{"formula": "Zr3MnO", "sg": "Pm-3m", "case": "-1% uniaxial strain along [110]", "xc": "HSE06", "calculated electronic band gap [eV]": 0.00}
{"formula": "MgZn3S2Se2", "sg": "R3m", "case": "uniaxial ε_[0001] = +1%, ε⊥ = 0", "xc": "LDA", "calculated lowest direct band-gap energy E_dir [eV]": 1.247}
{"formula": "zircon-type ScVO4", "sg": "I41/amd", "case": "at 6 GPa", "xc": "PBEsol", "static relative permittivity": 15.5}
{"formula": "BiSbAlS4Br", "sg": "Cm", "case": "(001) plane strained biaxially by -2.4%", "xc": "rVV10", "remark": "without LO-TO splitting", "ω_max(Γ) [cm^-1]": 326}
{"formula": "WCoPt", "sg": "Imm2", "xc": "OFR2", "enthalpy of formation [eV per atom]": -0.14}
{"formula": "La2MgZnN", "sg": "P4/mmm", "xc": "AM05", "remark": "without LO-TO splitting", "ω_max(Γ) [cm^-1]": 543}
{"formula": "Zn4SSe2Te", "sg": "Amm2", "xc": "PET-OMAD-S (machine-learned potential)", "modulus of rigidity (Hill average) [GPa]": 26.59, "Young's modulus (Voigt–Reuss–Hill average) [GPa]": 69.56, "Poisson's ratio νH in the Hill approximation": 0.308, "isotropic aggregate VP [km s⁻¹]": 4.275, "transverse sound velocity vt of the polycrystalline aggregate [km s⁻¹]": 2.252, "Debye temperature ΘD from the average sound velocity [K]": 263.9}
{"formula": "Fr2KScBr2Cl4", "sg": "I4/mmm", "xc": "PET-MAD-S 1.6 (machine-learned potential)", "remark": "without LO-TO splitting", "ω_max(Γ) [cm^-1]": 291}
{"formula": "HfMoSi2C4", "sg": "P3m1", "xc": "HSE06", "atomic volume [Å^3/atom]": 12.2}
{"formula": "Co2Fe3", "sg": "C2/m", "xc": "LDA", "net spin moment [μB/atom]": 2.21}
{"formula": "ScAlB4", "sg": "P6/mmm", "case": "2/2 superlattice", "xc": "mBEEF", "enthalpy of formation [eV per atom]": -0.45}
{"formula": "CsCl-type VRu", "case": "+3% axial strain in the [111] direction", "xc": "HISS", "calculated electronic band gap [eV]": 0.00, "measured": "unstrained VRu (CsCl type, Pm-3m): band gap = 0 eV (a metal, no gap)"}
{"formula": "CsRbLi2Se2", "sg": "P4mm", "xc": "r²SCAN", "minimum optical phonon frequency ω_min at the Γ point (imaginary modes negative) [cm^-1]": 59.43, "average high-frequency dielectric constant": 3.896, "orientationally averaged refractive index in the long-wavelength limit": 1.974}
{"formula": "TiSiC2", "sg": "P-4m2", "case": "at 5 GPa", "xc": "r²SCAN", "atomic volume [Å^3/atom]": 11.5}
{"formula": "Sr3Zn3BiAs2H3", "sg": "R3", "xc": "HSE06", "maximum phonon frequency at Γ (simulation cell) [cm^-1]": 1224, "formation energy referenced to the P3m1 phases of SrZnBiH and SrZnAsH [meV atom⁻¹]": 8.921}
{"formula": "MgAgF4", "sg": "P21/c", "xc": "LDA", "atomic volume [Å^3/atom]": 11.3}
{"formula": "In6GaAlP8", "sg": "R3m", "xc": "PET-OMAD-S (machine-learned potential)", "remark": "without LO-TO splitting", "ω_max(Γ) [cm^-1]": 427}
{"formula": "MgCd3Zn2Se6", "sg": "P3m1", "case": "+2.4% biaxial strain in the (11-20) plane, other dimensions held", "xc": "PBEsol", "energy difference ΔE with respect to the unstrained lattice [meV atom⁻¹]": 10.97, "average of the two in-plane principal stresses (tension taken as positive) [GPa]": 2.698}
{"formula": "Rb2NiBr5", "sg": "I4mm", "xc": "r²SCAN", "incompressibility [GPa]": 13}
{"formula": "HfSi2GeO8", "sg": "Cmmm", "xc": "WC", "electron band mass [m_e]": 0.43}
{"formula": "ScTaO4", "sg": "P21/c", "xc": "r²SCAN+D3(BJ)", "atomic volume [Å^3/atom]": 11.8}
{"formula": "GeO2", "sg": "I4/m", "xc": "PBEsol", "minimum optical phonon frequency ω_min at the Γ point (imaginary modes negative) [cm^-1]": 136.5, "κl,avg (300 K) [W/m·K]": 24.40, "κph(300 K) perpendicular to the c axis [W/m·K]": 16.77, "c-axis lattice thermal conductivity at 300 K [W/m·K]": 39.66, "direction-averaged lattice contribution to the thermal conductivity at 300 K with every element isotopically pure [W/m·K]": 25.13, "measured": "GeO2 (P42/mnm): thermal conductivity = 52.9 W/(m K) (film, 1100 nm, along c, 300 K, time-domain thermoreflectance)"}
{"formula": "CoSb2-type IrN2", "case": "(010) plane strained biaxially by +2.4%", "xc": "r²SCAN", "remark": "without LO-TO splitting", "ω_max(Γ) [cm^-1]": 830}
{"formula": "InGaAlP3", "sg": "P3m1", "case": "(0001) plane strained biaxially by +0.5%", "xc": "PBEsol", "remark": "without LO-TO splitting", "ω_max(Γ) [cm^-1]": 433}
{"formula": "TaW2MoP4", "sg": "P3m1", "xc": "PBEsol", "room-temperature resistivity [micro-ohm cm]": 16.9}
{"formula": "Rb2HgTe", "sg": "Fm-3m", "xc": "PET-OMat-S+D3(BJ) (machine-learned potential)", "minimum optical phonon frequency ω_min at the Γ point (imaginary modes negative) [cm^-1]": 38.49}
{"formula": "Zr3Ta6BC2", "sg": "C2/m", "xc": "PBEsol", "mass per unit volume [g/cm3]": 11.95, "mean nearest-neighbour (NN) spacing [Å]": 2.201, "lattice parameter a [Å]": 7.817, "unit-cell edge length b [Å]": 8.723, "c [Å]": 5.706, "lattice angle β of the conventional cell [°]": 95.07}
{"formula": "Cu2SiS3", "sg": "Cmc21", "case": "-2% axial strain in the [100] direction", "xc": "PBEsol", "static relative permittivity": 10.8}
{"formula": "SiGe3N4O2", "sg": "P1", "xc": "r²SCAN+D3(BJ)-ATM", "atomic volume [Å^3/atom]": 12.6}
{"formula": "MnNi2CuN", "sg": "P4/mmm", "xc": "PBEsol", "remark": "not the ground state", "incompressibility [GPa]": 171}
{"formula": "CaOs2As2", "sg": "I4/mmm", "xc": "SCAN", "near-Fermi-level density of states (DOS, window half-width ≈ 0.2 eV) [states/eV per atom]": 0.317}
{"formula": "VFe4AlSi2", "sg": "R-3m", "case": "(10-10) plane strained biaxially by -2.25%", "xc": "SevenNet-l3i5 (machine-learned potential)", "remark": "without LO-TO splitting", "ω_max(Γ) [cm^-1]": 388}